PbSn$_{2}$Si$_{5}$ (Cmm2, #35); GFN1-xTB (tight binding); polycrystalline shear modulus in the Voigt-Reuss-Hill approximation 20.94 GPa; aggregate Young's modulus Y (VRH) 57.06 GPa; VRH Poisson's ratio 0.362; polycrystalline longitudinal sound velocity 4.528 km s⁻¹; v$_{t}$ (polycrystal) 2.103 km s⁻¹; Debye temperature Θ$_{D}$ from the average sound velocity 239.1 K
VMgAsO$_{6}$ (Cm, #8); vdW-DF; computed min. direct gap 2.183 eV
MgZnO2 (C2/m), +1% uniaxial strain along [010]; DFT-PBEsol; strain energy per atom 0.717 meV atom⁻¹; σ$_{uniaxial}$ (tensile > 0) 2.416 GPa
Mn$_{4}$SiGe$_{3}$ (R3, #146), (11$\bar{2}$0) biaxial strain, ε = -1.5%; PET-OMat-S (machine-learned potential); strain energy per atom 4.443 meV atom⁻¹; average in-plane stress (σ$_{xx}$ + σ$_{yy}$)/2 (tensile > 0) -3.709 GPa
VTa$_{3}$N$_{4}$O$_{4}$ (Cm, #8), uniaxially strained by +3% along [010], zero transverse strain; RPBE; strain energy per atom 11.65 meV atom⁻¹; σ$_{uniaxial}$ (tensile > 0) 9.033 GPa
Nb$_{2}$S$_{3}$Te (P3m1, #156); rev-vdW-DF2; atomic volume 21 Å^3/atom
AlInPSb (R3m, #160); PET-OMat-S (machine-learned potential); stiffness matrix element C44 25.26 GPa; VRH Poisson's ratio 0.267; H$_{V}$ (empirical estimate) 4.392 GPa; polycrystalline longitudinal sound velocity 4.593 km s⁻¹; v$_{t}$ (polycrystal) 2.591 km s⁻¹; Debye temperature Θ$_{D}$ from the average sound velocity 281.8 K
MoRu3 (P3m1), +3% uniaxial strain along [0001]; DFT (r2SCAN); mean lateral strain ε$_{lat}$ -0.637 %
InSc$_{2}$Y$_{2}$N$_{5}$ (P1, #1), ordered P1 structure with 53% unlike-atom pairs; HSE03 (remark: doubtful: it includes the strain energy of another functional's geometry); energy relative to the ordered C2/m structure -0.298 meV atom⁻¹
ZnKSb (P6$_{3}$mc, #186); DFT-PBEsol; m$_{e}$* 0.04 m_0
Ga$_{2}$InScO$_{6}$ (R3, #146), -1.2% uniaxial deformation along [1$\bar{1}$00]; DFT-PBEsol; strain energy per atom 1.151 meV atom⁻¹; σ$_{uniaxial}$ (tensile > 0) -2.645 GPa
CdMgS$_{2}$ (R$\bar{3}$m, #166), P = 8 GPa; r2SCAN+D3(BJ); computed min. direct gap 2.256 eV
HfTiCN (R3m, #160), +3.6% uniaxial deformation along [1$\bar{1}$00]; DFT (r2SCAN); electronic density of states near the Fermi level (within about 0.2 eV) 0.303 states/eV per atom; mean carrier speed at the Fermi energy 6.501 10⁵ m/s; strain energy per atom 19.58 meV atom⁻¹; σ$_{uniaxial}$ (tensile > 0) 15.45 GPa
TaSi$_{2}$ (tantalum disilicide) (I4/mmm, #139); PET-OMat-S (machine-learned potential); atomic volume 15 Å^3/atom [measured: TaSi2 (P6422): volume = 14.47 Å³/atom (diffraction)]
AgAlS$_{2}$ (silver aluminium sulfide) (P3m1, #156); PBE0@PBE; computed band gap 3.6 eV [measured: AgAlS2 (chalcopyrite, I-42d): band gap = 3.13 eV]
ReMoSSe$_{3}$ (P3m1, #156); SCAN; electronic density of states near the Fermi level (within about 0.2 eV) 0.544 states/eV per atom
w-boron nitride (P6$_{3}$mc, #186); rev-vdW-DF2; D$_{calc}$ 3.470 g cm⁻³; mean NN distance 1.565 Å; unit cell dimension a 2.550 Å; lattice parameter c 4.219 Å; shortest distance between boron and a neighbouring atom 1.565 Å [measured: density = 3.48 g/cm³ (wurtzite, 300 K), a = 2.55, c = 4.213 Å (w-BN, 298 K, X-ray structural analysis)]
Mg2InVO6 (Cc), +3% biaxial strain in the (001) plane; PET-OMAD-S (machine-learned potential); strain energy per atom 9.633 meV atom⁻¹; average in-plane stress (σ$_{xx}$ + σ$_{yy}$)/2 (tensile > 0) 3.981 GPa
rock salt zirconium nitride; DFT-PBEsol; bulk modulus B 270 GPa [measured: bulk modulus = 248 GPa]
Cr$_{2}$OTeCl$_{2}$ (Pmm2, #25); rev-vdW-DF2; unit cell dimension a 3.158 Å; length of lattice vector b 5.620 Å; lattice parameter c 7.555 Å; D$_{calc}$ 3.945 g cm⁻³; mean NN distance 2.241 Å
Hf$_{2}$Si$_{3}$C$_{4}$Ge (R3m, #160); rev-vdW-DF2; atomic volume 14 Å^3/atom
Si$_{5}$GeSb$_{8}$ (Pm, #6), +2% uniaxial deformation along [100]; MACE-MPA-0 (machine-learned potential); strain energy per atom 0.733 meV atom⁻¹; σ$_{uniaxial}$ (tensile > 0) 0.361 GPa
SnSiGe$_{2}$ (P3m1, #156), ordered P3m1 structure with 100% unlike-atom pairs; DFT (r2SCAN) (remark: doubtful: it includes the strain energy of another functional's geometry); energy relative to the ordered P31m structure 2.227 meV atom⁻¹
Hg$_{4}$SSe$_{2}$Te (P3m1, #156); PET-MAD-S 1.6 (machine-learned potential); polycrystalline shear modulus in the Voigt-Reuss-Hill approximation 13.27 GPa; aggregate Young's modulus Y (VRH) 36.24 GPa; stiffness matrix element C11 62.54 GPa; stiffness matrix element C12 37.83 GPa; stiffness matrix element C13 31.54 GPa; stiffness matrix element C33 76.83 GPa
In$_{3}$LaSi$_{2}$ (P6/mmm, #191); DFT-PBE (remark: doubtful: it includes the strain energy of another functional's geometry); formation energy 0.0 eV atom⁻¹
Ti$_{2}$CaPbO$_{6}$ (R3m, #160), (0001) biaxial strain, ε = -3%; revPBE; atomic volume 12 Å^3/atom
SrI$_{2}$ (strontium iodide) (Fm$\bar{3}$m, #225), (001) biaxial strain, ε = +3%; PBE+D3(BJ); atomic volume 44 Å^3/atom [measured: unstrained SrI2 (Pbca): volume = 41.45 Å³/atom (diffraction)]
GeBi$_{2}$Te$_{4}$, sheet, biaxially strained in plane by +1%; DFT (r2SCAN); computed band gap 0.6 eV
Cu$_{3}$VO$_{4}$ (copper(I) vanadate) (I$\bar{4}$2m, #121); MACE-MPA-0 (machine-learned potential); atomic volume 12 Å^3/atom
MgRb$_{2}$C$_{2}$O$_{6}$ (R$\bar{3}$m, #166); DFT-PBEsol; static dielectric constant ε$_{0}$ 7
In3P2As (Imm2); GFN1-xTB (tight binding); atomic volume 27 Å^3/atom
Cu2InAlSe4 (P-3m1); DFT-PBE (remark: doubtful); stiffness matrix element C12 26.83 GPa